Task: estimate the DFT (r2SCAN) result for RbMgAsCl6 [P312, #149].
Answer: volume 30.0 Å³/atom

Q: What does hybrid DFT (HSE06) give for La2NiPtZn [Cm, #8]?
A: The volume is 21.8 Å³/atom.

Q: What does DFT (r2SCAN) give for Cs2AgBiBr6 [Fm-3m] (+1% biaxial strain in the (001) plane)?
A: The volume is 36.9 Å³/atom.

Task: estimate the DFT (r2SCAN) result for Rb3KN4F2 [Cm, #8].
Answer: volume 20.7 Å³/atom

Task: estimate the DFT (LDA) result for Y2O2Te [P-3m1, #164].
Answer: volume 18.0 Å³/atom

Task: estimate the DFT-PBEsol result for Sr2CP2BrI [Cm, #8].
Answer: volume 30.4 Å³/atom

Q: What does DFT-PBEsol give for Ca2PdPtGa4Sn2 [Amm2, #38]?
A: The volume is 20.8 Å³/atom.

Q: What does DFT-PBEsol give for TiSiO4 [I-4, #82]?
A: The volume is 20.6 Å³/atom.

Task: estimate the hybrid DFT (HSE06) result for Hg8S6TeSe [Pm, #6].
Answer: volume 27.4 Å³/atom

Task: estimate the DFT (r2SCAN) result for LuNbAl4 [F-43m, #216].
Answer: volume 17.3 Å³/atom

Q: What does DFT-PBEsol give for Cd2PbSSeTe [I4mm, #107]?
A: The volume is 25.0 Å³/atom.

Task: estimate the PET-MAD-S 1.6 (machine-learned potential) result for MgO [P42/mnm].
Answer: volume 12.4 Å³/atom
In the lab, MgO (Fm-3m) shows a volume of 9.34 Å³/atom (296 K, diffraction).

Q: What does DFT (r2SCAN) give for MgY4Se7 [Cm, #8]?
A: The volume is 25.2 Å³/atom.

Task: estimate the DFT (r2SCAN) result for InGa3AlAs5 [Imm2].
Answer: volume 23.9 Å³/atom

Q: What does hybrid DFT (HSE06) give for Ti3Fe3Ir3InGa2 [Imm2, #44]?
A: The volume is 13.7 Å³/atom.

Task: estimate the hybrid DFT (HSE06) result for ordered Sn0.4Si0.1Ge0.5 [Imm2, #44].
Answer: volume 27.2 Å³/atom

Q: What does r2SCAN+D3(BJ) give for TePI [P3m1]?
A: The volume is 29.7 Å³/atom.

Q: What does DFT (LDA) give for Pb3SnS4 [R-3m, #166] (at 6 GPa)?
A: The volume is 22.3 Å³/atom.

Q: What does DFT-PBEsol give for Y6Sb3Te2Se [C2/m, #12]?
A: The volume is 27.5 Å³/atom.

Task: estimate the DFT (r2SCAN) result for zincblende HgTe (at 4 GPa).
Answer: volume 32.8 Å³/atom
In experiments on HgTe (F-43m) at ambient pressure, the volume is 33.85 Å³/atom (diffraction).

Q: What does DFT-PBEsol give for Sr2Mg2Zn2Si3Ge [C2, #5]?
A: The volume is 20.4 Å³/atom.

Task: estimate the DFT (r2SCAN) result for VWGe4 [C2/m].
Answer: volume 14.8 Å³/atom

Q: What does HSE12 give for VPd [Pmma, #51] (+1.5% uniaxial strain along [100])?
A: The volume is 13.8 Å³/atom.

Task: estimate the mBEEF result for Zr2RuSi2 [P4/mbm, #127].
Answer: volume 16.4 Å³/atom

Q: What does DFT (LDA) give for YTiSi [P4/nmm]?
A: The volume is 19.4 Å³/atom.

Task: estimate the DFT (r2SCAN) result for Mg2GaSn [I4/mmm, #139].
Answer: volume 21.0 Å³/atom

Q: What does r2SCAN+D4 give for InP2O4Br [P4/mmm, #123]?
A: The volume is 12.9 Å³/atom.

Task: estimate the DFT-PBEsol result for ordered RhCd0.5Hg1.5 [Cmmm, #65].
Answer: volume 17.5 Å³/atom

Q: What does HISS give for B2 VRu [Pm-3m] (-2% biaxial strain in the (111) plane)?
A: The volume is 12.9 Å³/atom.
As measured, unstrained VRu (Pm-3m) has a volume of 13.37 Å³/atom (diffraction).

Q: What does PET-OMAD-S (machine-learned potential) give for MgGeN2 [R-3m, #166] (+3% biaxial strain in the (10-10) plane)?
A: The volume is 9.9 Å³/atom.

Task: estimate the DFT-PBEsol result for InGa2AlO6 [R-3, #148] (at 5 GPa).
Answer: volume 10.3 Å³/atom

Task: estimate the rSCAN result for CaLaNi [I4mm, #107].
Answer: volume 27.7 Å³/atom